## C2HfZr (P-6m2)
PBE results
volume per atom: 12.8 Å3/atom

## S2Ta, sheet
r2SCAN+D3(BJ) results
electronic density of states near the Fermi level (within about 0.2 eV): 0.520 states/eV per atom

## HfSTe, sheet, bilayer, 0° twist, S atop Te
LDA (VWN) results
electronic density of states near the Fermi level (within about 0.2 eV): 0.352 states/eV per atom

## HfSeTe, sheet, 2L, θ = 180°, Te atop Hf
PBE+D3(BJ) results
length of lattice vector a: 3.808 Å
mean nearest-neighbor separation: 2.736 Å
geometric thickness (center to center of the outermost atoms): 9.888 Å
center-to-center interlayer distance: 6.518 Å

## KSbSn (P63mc)
PBEsol results
C44: 13.71 GPa
Voigt-Reuss-Hill Poisson ratio ν_VRH: 0.254
vL (polycrystal): 3.077 km/s
transverse sound velocity vt of the polycrystalline aggregate: 1.766 km/s
Debye temperature (elastic): 177.2 K

## AlAsGaP (Pmm2), SL with (m, n) = (3, 3)
GFN1-xTB (tight binding) results
volume per atom: 22.2 Å3/atom

## HfSnGeSiO8 (Cmm2), 1 + 1 superlattice
PBE0 results
computed Eg: 4.78 eV

## HfSSe (P-3m1), SL with (m, n) = (4, 4)
PET-OMAD-S+D3(BJ) (machine-learned potential) results
C44: 22.65 GPa
Voigt-Reuss-Hill Poisson ratio ν_VRH: 0.206

## Hf2N2IBr, sheet, two layers, parallel, I over Hf
r2SCAN+rVV10 results
computed Eg: 0.82 eV

## GaAlN2 (Pmc21)
MACE-MPA-0 (machine-learned potential) results
volume per atom: 11.2 Å3/atom

## AsOsP (P21212), SL with (m, n) = (2, 2)
PBEsol results
heat of formation: -0.38 eV/atom

## As2BaPt2Sr (P-6m2), SL with (m, n) = (4, 4)
PET-OMAD-S (machine-learned potential) results
heat of formation: -0.96 eV/atom

## FeNiSn2Ti2 (P-4m2), SL with (m, n) = (1, 1)
LDA results
computed Eg: 0.00 eV

## BiSb (P21/m), SL with (m, n) = (4, 4)
PBEsol results
remark: doubtful: differences from other cells or methods may come from unequal k-meshes, smearings or other settings
electronic density of states near the Fermi level (within about 0.4 eV): 0.210 states/eV per atom

## NiPtAg2Cu4 (P4/mmm), 1 + 1 superlattice
PBEsol results
theoretical density: 11.57 g/cm³
mean nearest-neighbor separation: 2.552 Å
length of lattice vector a: 4.283 Å
c-axis lattice parameter: 5.663 Å
Pt–neighbour distance averaged over the 14 closest atoms: 2.754 Å
Ni–neighbour distance averaged over the 14 closest atoms: 2.720 Å

## NaLiAl2S4 (P3m1), 3 + 3 superlattice
SevenNet-l3i5 (machine-learned potential) results
volume per atom: 22.3 Å3/atom

## Co2NiPdGeSi3 (Pm), 1 + 1 superlattice
SevenNet-0 (machine-learned potential) results
volume per atom: 13.0 Å3/atom

## GaInSSe, sheet
PBE+D3(BJ) results
heat of formation: -0.48 eV/atom

## GeSiW (Pmmn), SL with (m, n) = (2, 2)
r2SCAN results
electronic density of states near the Fermi level (within about 0.4 eV): 0.174 states/eV per atom

## HgMgTe3Zn (Imm2)
PBEsol results
hole conductivity effective mass (directional harmonic mean): 0.167 m_e

## cubic Laves phase Al2Ca
r2SCAN results
volume per atom: 21.2 Å3/atom
measured: volume = 21.49 Å³/atom (diffraction)

## Ge2NiPt (Pmn21)
PBEsol results
electronic density of states near the Fermi level (within about 0.4 eV): 0.312 states/eV per atom

## Cl2Pb, sheet, bilayer, parallel stacking, Cl above subsurface Cl
PBEsol results
computed minimum direct band gap: 3.175 eV

## Ta3Nb3As2P4 (Pmm2), 2 + 2 superlattice
SevenNet-0 (machine-learned potential) results
B0: 171 GPa

## Hf3Zr3C2N2 (R32), 1 + 1 superlattice
MACE-MPA-0 (machine-learned potential) results
heat of formation: -1.14 eV/atom

## CNZr2 (P-3m1), SL with (m, n) = (1, 1)
PW91 results
volume per atom: 12.5 Å3/atom

## As3GaIn2 (I-4m2)
r2SCAN results
volume per atom: 26.5 Å3/atom

## CdSSeZn (Pmm2), SL with (m, n) = (3, 3)
Stillinger-Weber (force field) results
volume per atom: 23.6 Å3/atom

## BrClPd (R3m), SL with (m, n) = (1, 1)
LDA results
heat of formation: -0.46 eV/atom

## chalcopyrite AgInSe2 (I-42d)
PET-OMat-S+D3(BJ) (machine-learned potential) results
heat of formation: -0.36 eV/atom
measured: formation enthalpy = -241.8 kJ/mol

## SSe7Ta2W2 (Pm), SL with (m, n) = (2, 2)
LDA results
remark: doubtful: it includes the strain energy of another functional's geometry
heat of formation: -0.72 eV/atom

## Zr2Ta2C2PN (P4/mmm), 2 + 2 superlattice
MACE-MPA-0 (machine-learned potential) results
volume per atom: 12.9 Å3/atom